Al2BaTe4 (No. 125) by DFT-LDA -> mean atomic volume 32.8 Å³ per atom; vs experimental value: volume = 34.77 Å³/atom (diffraction)
CuNiSr2Sb2 (No. 187) by r²SCAN -> mean atomic volume 25.7 Å³ per atom
Ir2Y2Mg (No. 71), at 1.5 GPa by r²SCAN -> mean atomic volume 20.6 Å³ per atom
GeSiC (No. 156), at 6 GPa by GGA-PBEsol -> mean atomic volume 13.2 Å³ per atom